Simulation summary

Ba$_2$Mn$_4$PbGe$_3$ (barium manganese lead germanide) in Amm2; r2SCAN (remark: doubtful: it relaxed to a cell whose proportions differ from the given one's by over 8%); DOS within ~0.2 eV of E$_F$: 0.216 states/eV per atom; spin polarization around the Fermi energy: 82.09 %; largest atomic spin magnetic moment: 4.107 Bohr magnetons
Ta-Mo-Pt-Ni compound TaMoPtNi in Pmmm; LDA; DOS within ~0.2 eV of E$_F$: 0.739 states/eV per atom; average band velocity magnitude at E$_F$: 3.941 10⁵ m/s
Pt-Cd compound Pt$_5$Cd in P4/mmm; HSE12; DOS within ~0.2 eV of E$_F$: 0.609 states/eV per atom
YAuP (yttrium gold phosphide) in P$\bar{6}$m2; HISS; DOS within ~0.2 eV of E$_F$: 0.394 states/eV per atom; average band velocity magnitude at E$_F$: 5.588 10⁵ m/s; Voigt–Reuss–Hill shear modulus: 51.37 GPa; Young's modulus (Voigt–Reuss–Hill average): 134.2 GPa; elastic stiffness constant C$_{11}$: 209.4 GPa; elastic stiffness constant C$_{12}$: 128.1 GPa
Ni6FeSb in Cmmm; PBEsol; DOS within ~0.2 eV of E$_F$: 0.940 states/eV per atom; spin polarization around the Fermi energy: -30.84 %; Voigt–Reuss–Hill shear modulus: 78.22 GPa; Young's modulus (Voigt–Reuss–Hill average): 208.2 GPa; largest atomic spin magnetic moment: 2.850 Bohr magnetons; Poisson's ratio ν$_H$ in the Hill approximation: 0.331
W-Pt-Cu compound WPt$_2$Cu in P4/mmm, ε$_{biax}$ = +1.5% in the (100) plane, all other strains zero; PBEsol; DOS within ~0.2 eV of E$_F$: 0.473 states/eV per atom; average band velocity magnitude at E$_F$: 5.427 10⁵ m/s; strain energy: 11.22 meV/atom; avg. in-plane stress (+ = tension): 8.073 GPa
MgSrPdAg in R3m; LDA; DOS within ~0.2 eV of E$_F$: 0.361 states/eV per atom; average band velocity magnitude at E$_F$: 7.599 10⁵ m/s
CeScSi (cerium scandium silicide) in I4/mmm, under biaxial strain of -1% in the (001) plane; r²SCAN+SOC; DOS within ~0.2 eV of E$_F$: 1.536 states/eV per atom; largest atomic spin magnetic moment: 1.054 Bohr magnetons; maximum on-site orbital magnetic moment (absolute value): 0.174 Bohr magnetons [lab value: unstrained CeScSi (P-1): ordered moment = 1.51 μB (for Ce, 1.5 K, neutron powder diffraction)]
Si$_4$CGe$_3$ in Amm2; PBEsol; DOS within ~0.2 eV of E$_F$: 0.090 states/eV per atom
manganese metastannate in R$\bar{3}$, lattice fixed to that of MgSnO$_3$; PBEsol; DOS within ~0.2 eV of E$_F$: 0.331 states/eV per atom; spin polarization around the Fermi energy: 99.72 %; largest atomic spin magnetic moment: 4.161 Bohr magnetons
Y4GaPS2 in P2/m; r²SCAN-L; DOS within ~0.2 eV of E$_F$: 0.240 states/eV per atom
Hf$_5$BN$_4$ in I4/m, 1.5 GPa; r²SCAN+rVV10+SOC; DOS within ~0.2 eV of E$_F$: 0.241 states/eV per atom
Cu-Rh-Pt compound CuRh$_2$Pt in I$\bar{4}$m2; HSE06; DOS within ~0.2 eV of E$_F$: 0.529 states/eV per atom; average band velocity magnitude at E$_F$: 4.711 10⁵ m/s
TaCoGe (tantalum cobalt germanide) in P4/nmm, +1.5% [001] uniaxial strain; r²SCAN-L; DOS within ~0.2 eV of E$_F$: 0.426 states/eV per atom
In$_2$Bi$_2$S$_5$ (indium bismuth sulfide) in P$\bar{3}$m1, lattice fixed to that of In$_2$Bi$_2$Se$_5$; r²SCAN+D3(BJ); DOS within ~0.2 eV of E$_F$: 0.231 states/eV per atom
Rh-In compound Rh$_2$In$_3$ in P$\bar{3}$m1, 8 GPa; rMS-RPBEl; DOS within ~0.2 eV of E$_F$: 0.611 states/eV per atom
YCdSi (yttrium cadmium silicide) in P$\bar{6}$2m, lattice fixed to that of YAgSi; PBEsol; DOS within ~0.2 eV of E$_F$: 0.713 states/eV per atom
Sr-Mg-Au-Al compound SrMgAu$_2$Al$_2$ in P$\bar{3}$m1; r2SCAN; DOS within ~0.2 eV of E$_F$: 0.308 states/eV per atom
In$_2$CO in R$\bar{3}$m; r2SCAN; DOS within ~0.2 eV of E$_F$: 0.100 states/eV per atom
Ti$_3$MoC$_4$ (titanium molybdenum carbide) in R$\bar{3}$m; HSE12+SOC; DOS within ~0.2 eV of E$_F$: 0.162 states/eV per atom
FeCuS (iron copper sulfide) in P4/nmm; LDA; DOS within ~0.2 eV of E$_F$: 0.403 states/eV per atom
Fe-Pd compound Fe$_7$Pd in Im$\bar{3}$m; v2-sregTM; DOS within ~0.2 eV of E$_F$: 0.586 states/eV per atom; spin polarization around the Fermi energy: -50.13 %; largest atomic spin magnetic moment: 2.747 Bohr magnetons
Lu-Ni-Au compound Lu$_3$Ni$_2$Au in P4/mmm; r2SCAN; DOS within ~0.2 eV of E$_F$: 0.615 states/eV per atom
PtCoSi (platinum cobalt silicide) in F$\bar{4}$3m; r2SCAN; DOS within ~0.2 eV of E$_F$: 0.444 states/eV per atom; average band velocity magnitude at E$_F$: 6.550 10⁵ m/s; polarization-averaged intraband plasma energy: 6.296 eV; ρ$_{0λ}$ averaged over transport directions: 8.823 10⁻¹⁶ Ω m²
Mo-Ag-Cu compound MoAgCu$_2$ in Pmm2; PBEsol; DOS within ~0.2 eV of E$_F$: 0.743 states/eV per atom; average band velocity magnitude at E$_F$: 2.908 10⁵ m/s; polarization-averaged intraband plasma energy: 4.159 eV; ρ$_{0λ}$ averaged over transport directions: 12.65 10⁻¹⁶ Ω m²; Voigt–Reuss–Hill shear modulus: 38.22 GPa; Young's modulus (Voigt–Reuss–Hill average): 106.9 GPa
Nb-Sn compound NbSn in P2$_1$3; r2SCAN; DOS within ~0.2 eV of E$_F$: 0.430 states/eV per atom
SnSiGe$_2$ in P3m1, 6 GPa; MS2; DOS within ~0.2 eV of E$_F$: 0.064 states/eV per atom
Ni-Au-Cd compound Ni$_2$AuCd in P4/mmm; r²SCAN+SOC; DOS within ~0.2 eV of E$_F$: 0.941 states/eV per atom; average band velocity magnitude at E$_F$: 2.852 10⁵ m/s
SnTi$_2$S$_2$Se$_4$ in C2; optB86b-vdW; DOS within ~0.2 eV of E$_F$: 0.287 states/eV per atom
SrZnAg in P-6m2; HSE06; DOS within ~0.2 eV of E$_F$: 0.482 states/eV per atom; average band velocity magnitude at E$_F$: 7.250 10⁵ m/s
La-Li-Zn-Al compound LaLiZn$_2$Al in Imm2; LDA; DOS within ~0.2 eV of E$_F$: 0.814 states/eV per atom
Mg-Y compound Mg$_2$Y in Fd$\bar{3}$m; HSE06 (remark: doubtful); DOS within ~0.2 eV of E$_F$: 0.747 states/eV per atom